Within rigid-ion Morse (force field), the ilmenite SnMgO₃(0001) surface (film 9.4 angstroms in thickness) is found to have a specific surface energy of 0.99 J m-2.

Within GGA-PBE, Ga₂NiPt [P4/mmm, no. 123] is found to have an average DOS within approximately ±0.2 eV of the Fermi level of 0.451 states/eV per atom and a Fermi-surface average of vF of 6.544 10⁵ m/s.

A (0001)-oriented slab of Sb (about 15 Å thick, with bismuth in place of the outermost antimony) was studied in DFT-LDA, where its work function φ equals 4.00 eV.

The (101) surface of YB2C2 [P4/mbm] (10.2 Å film) was studied in r²SCAN (remark: doubtful: it includes the strain energy of another functional's geometry), where its specific surface energy equals 1.96 J m-2.

Within PET-OMat-S (machine-learned potential), ScInAl4N6 [Cm] is found to have a volume per atom of 12.0 A^3/atom.

Mo3SSe3Te2 [Cm] was studied in MACE-MPA-0+D3(BJ) (machine-learned potential), where its volume per atom equals 21.5 A^3/atom.

GaAl₅P₃As₃ [Cm, no. 8] was studied in PET-MAD-S 1.6 (machine-learned potential), where its VRH shear modulus G equals 43.28 GPa, its Hill Young's modulus EH equals 108.3 GPa, its highest Γ-point phonon frequency of the simulation cell equals 415.4 cm⁻¹, its mixing energy relative to Al₂PAs and Ga₂PAs in the R3m structure equals 3.028 meV atom⁻¹, its Poisson's ratio from the Hill-averaged bulk and shear moduli equals 0.251 and its Vickers hardness (empirical model) equals 6.536 GPa.

the TlScSe₂(11-20) surface [R-3m, no. 166] (film 7.8 angstroms in thickness) was studied in GGA-PBE, where its IP equals 4.61 eV.

Within GGA-PBEsol, tantalum on the niobium site (site 2 of 2) in Nb₂Si₃C₅ [R3m, no. 160] (16.7% Ta substitution) is found to have an average DOS within approximately ±0.4 eV of the Fermi level of 0.346 states/eV per atom.

Selenium on the bromine site in LiH₂OBr [Cmcm, no. 63] (1 out of 8) was studied in PW91 (remark: doubtful: it includes the strain energy of another functional's geometry), where its substitution energy E_sub equals 2.67 eV.

Neutral antisite aluminum on the vanadium sublattice (5-fold site) in VAlC₂ [P3m1, no. 156] (periodic cell with 32 atoms) was studied in r²SCAN+rVV10, where its average DOS within approximately ±0.4 eV of the Fermi level equals 0.147 states/eV per atom.

Within GGA-PBE, the (11-20) surface of ZrNb3C4 [R-3m] (4.8 Å film) is found to have a work function φ of 3.78 eV.

Within GGA-PBEsol, the ordered Sc₀.₅Ga₀.₅N(11-20) surface [P3m1, no. 156] (film 8.4 angstroms in thickness) is found to have an electron affinity (EA) of 2.55 eV.

NiAsO₃ [R3m, no. 160] was studied in GGA-PBEsol, where its a-axis length equals 5.332 Å, its lattice constant c equals 6.831 Å, its density equals 5.379 g/cm³, its average nearest-neighbor distance ⟨dNN⟩ equals 1.874 Å and its mean Ni–neighbor distance (6 nearest neighbors) equals 1.931 Å.

Within GGA-PBE, Cl substituting for Se (next to 2 Hf and 1 Ti) in a sheet of HfTiSe4 (12.5% Cl) (remark: doubtful) is found to have a work function φ of 4.93 eV.

the MnP-type NiSi(001) surface [Pnma, no. 62] (film 5.6 angstroms in thickness) was studied in GGA-PBE, where its average nearest-neighbor distance ⟨dNN⟩ equals 2.248 Å, its slab thickness between the outermost nuclei equals 4.010 Å and its shortest interatomic distance equals 2.223 Å.

the ordered Sn₀.₂₅Si₀.₂₅Ge₀.₅(11-20) surface [R3m, no. 160] (4.1-Å-thick slab passivated with hydrogen) was studied in GGA-PBEsol, where its IP equals 4.95 eV.

C16 NiZr₂ was studied in EAM (force field), where its volume per atom equals 17.8 A^3/atom. As measured, it has a volume of 18.47 Å³/atom (diffraction).

ZrInCN [P4/mmm, no. 123] was studied in PET-MAD-S 1.6 (machine-learned potential), where its ΔEf equals -0.33 eV/atom.

Within TPSS, the B3 ZnO(110) surface (film 9.7 angstroms in thickness) (remark: doubtful: it includes the strain energy of another functional's geometry) is found to have a specific surface energy of 0.94 J m-2.

Within r²SCAN+D3(BJ), neutral antisite magnesium on the silver sublattice in AuAg₃Mg₄ [Im-3m, no. 229] (64-atom supercell, referenced to the pure elements) is found to have an E_form of 0.45 eV.

Within GGA-PBEsol, neutral antisite platinum on the nickel sublattice in L10 PtNi [P4/mmm, no. 123] (periodic cell with 32 atoms) (remark: doubtful) is found to have a net μ_spin per cell of 15.86 μ_B.

Within r²SCAN, K3B2TaNb2O12 [Amm2] is found to have a mixing energy relative to K₃B₂Ta₃O₁₂ and K₃B₂Nb₃O₁₂ in the P-62m structure of 0.017 meV atom⁻¹.

Phosphorus on the sulfur site (site 3 of 5) in ordered TaMoS₂.₅Te₁.₅ [Cm, no. 8] (1 out of 10) was studied in r²SCAN+SOC, where its average DOS within approximately ±0.4 eV of the Fermi level equals 0.475 states/eV per atom.